Simulation summary

orthorhombic Zn2MgSrF8 in No. 65 by GGA-PBEsol -> bulk elastic modulus 90 GPa
rhombohedral CdZnCaTeO6 in No. 146 by SevenNet-0 (machine-learned potential) -> bulk elastic modulus 122 GPa
monoclinic CuYSTe in No. 14 by HSE -> bulk elastic modulus 66 GPa
cubic PdTa3 in No. 223 by r²SCAN -> bulk elastic modulus 221 GPa
monoclinic Fe4Mo3NbTi4 in No. 10 by MACE-MPA-0 (machine-learned potential) -> bulk elastic modulus 161 GPa
rhombohedral AlCu2Ni in No. 160 by EAM (force field) (remark: doubtful: it relaxed to a cell whose proportions differ from the given one's by over 8%) -> bulk elastic modulus 77 GPa
cubic RhIrFeSc in No. 216 by r²SCAN -> bulk elastic modulus 189 GPa
tetragonal Al2Ag3NiTi6 in No. 107 by MACE-MPA-0 (machine-learned potential) -> bulk elastic modulus 126 GPa
monoclinic NaK2BP2 in No. 12 by MACE-MPA-0 (machine-learned potential) -> bulk elastic modulus 22 GPa
GaAl6N7 in Imm2 by GGA-PBEsol -> bulk elastic modulus 200 GPa
monoclinic Rh2Y5O12 in No. 12 by GGA-PBEsol -> bulk elastic modulus 161 GPa
trigonal Mg2Ba2AsPH2 in No. 157 by PET-MAD-S 1.6 (machine-learned potential) -> bulk elastic modulus 40 GPa
rhombohedral Al3B4N7 in No. 160 by PET-OMat-S (machine-learned potential) -> bulk elastic modulus 257 GPa
Ru7Ge2Si5 in P4/mmm by GGA-PBEsol -> bulk elastic modulus 265 GPa
monoclinic Pd2NiCo3FeMn in No. 12 by MACE-MPA-0 (machine-learned potential) -> bulk elastic modulus 169 GPa
monoclinic AlKS2 in No. 15 by GGA-PBEsol -> bulk elastic modulus 18 GPa
monoclinic HgMgS2 in No. 8 by PET-OMAD-S (machine-learned potential) -> bulk elastic modulus 53 GPa
ScAsO4 in Cmcm by SevenNet-l3i5 (machine-learned potential) -> bulk elastic modulus 75 GPa
orthorhombic MoV2B4 in No. 71 by PET-OMat-S (machine-learned potential) -> bulk elastic modulus 275 GPa
monoclinic LiO in No. 12 by GGA-PBEsol -> bulk elastic modulus 71 GPa [experiment: LiO (P63/mmc): bulk modulus = 94.77 GPa (powder, synchrotron XRD in a diamond anvil cell to 57 GPa)]
orthorhombic Zn2Cd2S3Se in No. 42 by PET-OMat-S (machine-learned potential) -> bulk elastic modulus 57 GPa
monoclinic La5As3PSb in No. 8 by MACE-MPA-0 (machine-learned potential) -> bulk elastic modulus 60 GPa
hexagonal AuNb4SiC2 in No. 187 by MACE-MPA-0 (machine-learned potential) -> bulk elastic modulus 178 GPa
orthorhombic Zn2Cd2MgS5 in No. 44 by GGA-PBEsol -> bulk elastic modulus 67 GPa
Ba2Sr2Ga12AlIn3 in I4mm by PET-OMat-S (machine-learned potential) -> bulk elastic modulus 43 GPa
tetragonal NiMo2 in No. 140 by EAM (force field) -> bulk elastic modulus 248 GPa
rhombohedral AgCu2Sn3 in No. 167 by PET-MAD-S 1.6 (machine-learned potential) -> bulk elastic modulus 77 GPa
orthorhombic La2AsTe in No. 59 by HSE -> bulk elastic modulus 63 GPa
rhombohedral In4Ag2RhBa in No. 166 by PET-OMat-S (machine-learned potential) -> bulk elastic modulus 51 GPa
hexagonal MoW2TaN4 in No. 187 by PET-OMat-S (machine-learned potential) -> bulk elastic modulus 370 GPa
quadruple perovskite Al4Mn3YO12 by GGA-PBEsol (remark: not the ground state) -> bulk elastic modulus 224 GPa
cubic CrK3H6 in No. 225 by GGA-PBEsol -> bulk elastic modulus 25 GPa